Q: What does GGA-PBE give for ilmenite-type MnNiO3 (remark: not the ground state)?
A: The largest spin moment on one atom is 2.901 μB.
In experiments on it, the ordered moment is 2.2 μB (for Mn, neutron diffraction).

Q: What does HSE06@PBE give for ZB InP?
A: The calculated band gap is 1.11 eV.
Measurements on InP (F-43m) find a band gap of 1.42 eV (zincblende, 0 K).

Task: estimate the LDA result for the (001) surface of HfTiO4 in P21 (10.1 Å film).
Answer: ionization potential 4.84 eV

Q: What does LDA give for a neutral gallium monovacancy (4-fold site) in tetragonal YPtGa3 in I-4m2, #119 (25-atom host supercell)?
A: The density of states within about 0.4 eV of the Fermi level is 0.470 states/eV per atom.

Task: estimate the LDA (VWN) result for a (100) slab of orthorhombic ordered Mo0.5W0.5Si2 in Cmmm, #65 (9.0 Å thick film).
Answer: density of states within about 0.2 eV of the Fermi level 0.461 states/eV per atom

Task: estimate the HSE06@PBE result for tetragonal BiTaO4 in I41/amd, #141.
Answer: calculated smallest direct gap 4.526 eV
In experiments on BiTaO4 (P-1), the band gap is 3.06 eV (powder, UV-vis diffuse reflectance).

Task: estimate the GGA-PBEsol result for the (010) surface of WMo3 in Cmmm (8.9 Å film) (remark: doubtful).
Answer: density of states within about 0.2 eV of the Fermi level 0.849 states/eV per atom

Task: estimate the GGA-PBE result for orthorhombic ordered Hf0.5Zr0.5Si2 in Amm2, #38.
Answer: density of states within about 0.2 eV of the Fermi level 0.235 states/eV per atom